Simulation summary

[rSCAN] tetragonal Pd3As (I-4, no. 82), biaxially strained by +2% in the (001) plane: calculated energy gap = 0.00 eV
[r2SCAN+D3(BJ)] tetragonal Sn2ZnO3 (P4/nmm, no. 129): calculated energy gap = 0.00 eV
[rigid-ion Morse (force field)] tetragonal BaCaTi2O6 (P4mm, no. 99) (remark: doubtful: it relaxed to a cell whose proportions differ from the given one's by over 8%): volume = 12.1 Å³ per atom
[BKS (force field)] α-quartz silica, biaxially strained by -2% in the (0001) plane (remark: without LO-TO splitting): highest Γ-point phonon frequency = 1230 cm^-1; vs observed: unstrained SiO2 (P3221): highest zone-centre phonon = 1157 cm⁻¹ (1.5 K, infrared reflectivity fit)
[DFT (r2SCAN)] monoclinic ScCu2InO4 (P2/m, no. 10): calculated energy gap = 1.51 eV
[DFT-PBEsol] γ-Ge3N4 (Fd-3m): density = 6.484 g/cc, mean nearest-neighbour distance = 1.930 Å, cell length a = 8.248 Å, smallest separation between any germanium atom and another atom = 1.904 Å; vs observed: density = 6.57 g/cm³ (γ, spinel), a = 8.213 Å (γ, spinel)
[DFT-PBE] trigonal Sn2GeSeTe2 (P-3m1, no. 164): ΔE_f = -0.26 eV atom⁻¹
[DFT-PBE] ZrTiO4 (Cmmm), +0.8% biaxial strain in the (100) plane (remark: without LO-TO splitting): highest Γ-point phonon frequency = 750 cm^-1; vs observed: unstrained ZrTiO4 (zirconium titanate, Zr/Ti disordered, Pbcn): highest zone-centre phonon = 790 cm⁻¹ (powder, Raman spectroscopy)
[MACE-MPA-0 (machine-learned potential)] Co2IrNiAs2 (P-62m), +1% biaxial strain in the (0001) plane (remark: doubtful: it relaxed to a cell whose proportions differ from the given one's by over 8%): volume = 13.3 Å³ per atom
[DFT-PBEsol] orthorhombic Ni4Pt2Si3 (Amm2, no. 38): density of states N(E) averaged over approximately E_F ± 0.2 eV = 0.244 states/eV per atom
[DFT-PBEsol] trigonal germanium carbide (P3m1, no. 156): lowest zone-centre optic mode frequency (negative when imaginary) = 56.96 cm^-1, relative permittivity ε_r (electronic contribution, averaged over directions) = 8.079, mean long-wavelength refractive index = 2.842, extraordinary minus ordinary refractive index = 0.038
[MACE-MPA-0 (machine-learned potential)] hexagonal ZrCo6Si6 (P6/mmm, no. 191): C44 = 90.63 GPa, polycrystalline Poisson's ratio ν (Hill average) = 0.277, longitudinal sound speed in the polycrystalline material = 7.273 km/s, aggregate shear-wave velocity V_S = 4.038 km/s, elastic Debye temperature θ_D = 584.0 K
[RPBE] tetragonal MgCdGe2P4 (I-4, no. 82): conduction-band effective mass = 0.12 m_0
[PBE0@PBE] trigonal ordered ZnS0.5Se0.5 (P3m1, no. 156), biaxially strained by +2% in the (0001) plane: calculated minimum vertical band gap = 3.001 eV
[HSEsol] ZnSn3O4 (I4mm): calculated energy gap = 1.89 eV
[DFT-PBE] tetragonal PbSnMgS3 (I4mm, no. 107): calculated energy gap = 0.46 eV
[PET-OMAD-S (machine-learned potential)] bixbyite gallium(III) oxide, at 10 GPa: volume = 9.6 Å³ per atom; vs observed: Ga2O3 (C2/m) at ambient pressure: volume = 10.44 Å³/atom (273 K, diffraction)
[DFT (r2SCAN)] triclinic LiGaMo2O8 (P-1, no. 2), biaxially strained by -3.6% in the (010) plane: calculated minimum vertical band gap = 3.571 eV
[DFT (r2SCAN)] cubic FePb2TaO6 (Fm-3m, no. 225) (remark: not the ground state): magnetic moment = 0.50 μB per atom
[DFT (r2SCAN)] monoclinic NbMoPt2 (Pm, no. 6), biaxially strained by -1% in the (001) plane: density of states N(E) averaged over approximately E_F ± 0.2 eV = 0.848 states/eV per atom, total energy per atom referenced to zero strain = 4.124 meV per atom, average in-plane stress (tensile positive) = -3.909 GPa
[GFN1-xTB (tight binding)] willemite-II Si3N4 (I-43d), +2.4% uniaxial strain along [111], other dimensions held: calculated energy gap = 4.48 eV; vs observed: unstrained Si3N4 (amorphous): band gap = 5.0 eV (stoichiometric)
[MACE-MPA-0 (machine-learned potential)] monoclinic NbMo2GeSi5 (Cm, no. 8): Voigt–Reuss–Hill shear modulus = 147.3 GPa, Hill Young's modulus E_H = 357.9 GPa, polycrystalline Poisson's ratio ν (Hill average) = 0.215, longitudinal sound speed in the polycrystalline material = 7.895 km/s, aggregate shear-wave velocity V_S = 4.759 km/s, elastic Debye temperature θ_D = 648.2 K
[DFT-PBE] orthorhombic PrHoNi2P4 (Immm, no. 71): ΔE_f = -0.95 eV atom⁻¹
[DFT-PBEsol] Sc (R-3m), +2% biaxial strain in the (0001) plane: volume = 24.3 Å³ per atom; vs observed: unstrained Sc (P63/mmc): volume = 24.97 Å³/atom (diffraction)